PBE gives tetragonal CoCuAl<sub>2</sub> in #123 (+3% axial strain in the [001] direction) a computed bandgap energy of 0.00 eV.

LDA predicts that MoO3-II in P21/m has an energy relative to the Pnma phase of 0.01 meV/atom.

optB88-vdW gives SrMg2CaH8 in P-3m1 an electron band mass of 0.67 m_e.

PBEsol predicts that orthorhombic FePtPdNi in #47 has a net spin moment of 1.16 Bohr magnetons per atom.

r2SCAN predicts that B2 ZnAu in #221 has a volume per atom of 15.7 Å³/atom. Experimentally, it has a volume of 16.23 Å³/atom (diffraction).

PBE+D3(BJ) predicts that rhombohedral Bi<sub>2</sub>SeTe<sub>2</sub> in #160 has a volume per atom of 31.6 Å³/atom.

PBEsol predicts that trigonal Ga<sub>3</sub>As<sub>2</sub>Sb in #156 (shear strain of +6.75% between the [11-20] and [1-100] directions) has an E(ε) − E(0) of 12.91 meV/atom and a τ of 2.484 GPa.

PBEsol gives monoclinic IrPtSi<sub>2</sub> in #11 ((100) biaxial strain, ε = +1.5%) a unit-cell parameter a of 5.375 Å, a unit-cell parameter b of 3.604 Å, a unit-cell edge length c of 6.125 Å, a ρ of 12.41 g/cm^3, a mean nearest-neighbor separation of 2.420 Å and a distance from iridium to the closest atom in its first coordination shell of 2.402 Å.

mBJ predicts that ScInSi2O7 in C2 has an electron band mass of 0.87 m_e.

PBE gives monoclinic ZrTi<sub>3</sub>O<sub>8</sub> in #8 ((100) biaxial strain, ε = +0.8%) (remark: doubtful) a directionally averaged hole effective mass (harmonic mean) of 5.892 m_e.

r2SCAN gives SnSi11 in R3 a formation energy from the elements of 0.06 eV per atom.

r2SCAN+rVV10 gives trigonal Ga<sub>4</sub>N<sub>3</sub>Sb in #156 (remark: doubtful: it includes the strain energy of another functional's geometry) a formation energy from the elements of -0.41 eV per atom.

GLLB-SC gives tetragonal HfZrO<sub>4</sub> in #115 (shear strain of +2.25% between the [110] and [001] directions) (remark: doubtful) a directionally averaged hole effective mass (harmonic mean) of 1.828 m_e.

PBE gives cubic Ba<sub>2</sub>AlTaO<sub>6</sub> in #225 a lowest zone-centre optic mode frequency (negative when imaginary) of 139.3 cm⁻¹.

vdW-DF2 predicts that Ge2BiSb3Se8 in Cm has an electron band mass of 1.50 m_e.

PET-OMAD-S (machine-learned potential) gives monoclinic YIn<sub>3</sub>Al<sub>2</sub>N<sub>6</sub> in #8 a lowest zone-centre optic mode frequency (negative when imaginary) of 82.25 cm⁻¹.

GW (G₀W₀@PBE) gives cubic LaAlO3 in Pm-3m (+3% biaxial strain in the (111) plane) a computed bandgap energy of 4.49 eV. Experimentally, unstrained LaAlO3 (amorphous) has a band gap of 5.6 eV.

SevenNet-0 (machine-learned potential) predicts that rhombohedral LiHNb<sub>2</sub>O<sub>6</sub> in #146 has a lowest zone-centre optic mode frequency (negative when imaginary) of -1618 cm⁻¹.

PBEsol gives TiNbCAs in R3m a formation energy from the elements of -0.77 eV per atom.

LDA gives tetragonal Pb<sub>2</sub>HfTiO<sub>6</sub> in #123 a volume per atom of 12.7 Å³/atom.

PBE predicts that hexagonal WMoTe<sub>4</sub> in #187 (remark: doubtful) has a directionally averaged hole effective mass (harmonic mean) of 0.540 m_e.

GFN1-xTB (tight binding) predicts that orthorhombic GeSi<sub>3</sub> in #44 ((010) biaxial strain, ε = +1.5%) (remark: without LO-TO splitting) has a highest phonon wavenumber at q = 0 (without LO–TO splitting) of 422 cm⁻¹. In the lab, Si0.75Ge0.25 (diamond-type random alloy, Fd-3m) shows a highest zone-centre phonon of 502 cm⁻¹ (film, 300 K, Raman scattering).

PBE gives CsInPb2F6 in R3 (remark: doubtful) a unit-cell edge length c of 16.11 Å.

GFN1-xTB (tight binding) predicts that SnGeSi in C2/m (+0.5% biaxial strain in the (001) plane) has a volume per atom of 25.8 Å³/atom.

PBEsol gives Ru5NiGe3Si3 in Imm2 an electronic density of states near the Fermi level (within about 0.4 eV) of 0.427 states/eV per atom.

PBE predicts that orthorhombic tridymite (SiO<sub>2</sub>) in #20 ((001) biaxial strain, ε = +2%) has an electron band mass of 0.55 m_e. Experiment gives SiO2 (amorphous) an electron mass of 0.5 m_e (film, tunnelling effective mass, thermally grown thin oxide, Fowler-Nordheim tunnelling).

r2SCAN predicts that orthorhombic MgSn<sub>2</sub>CdS<sub>4</sub> in #65 (6 GPa) has an electronic density of states near the Fermi level (within about 0.2 eV) of 0.134 states/eV per atom.

LDA predicts that hexagonal GeSb<sub>4</sub>Te<sub>7</sub> has a volume per atom of 30.4 Å³/atom.

PBE gives trigonal Al<sub>8</sub>P<sub>2</sub>N<sub>3</sub>Sb<sub>3</sub> in #156 an electronic density of states near the Fermi level (within about 0.4 eV) of 0.271 states/eV per atom.

PBE gives orthorhombic Cd₂Ge₂SSeTe₂ in Pmm2 a volume per atom of 26.7 Å³/atom.

PET-OMat-S (machine-learned potential) predicts that tetragonal La<sub>3</sub>Si<sub>2</sub> in #127 has a volume per atom of 28.0 Å³/atom.

rev-vdW-DF2 gives orthorhombic W<sub>3</sub>MoSe<sub>8</sub> in #25 (ε = +1.6% along [100], all other strain components zero) a directionally averaged hole effective mass (harmonic mean) of 0.902 m_e, an E(ε) − E(0) of 2.728 meV/atom and a longitudinal stress in uniaxial tension (+) or compression (−) of 2.764 GPa.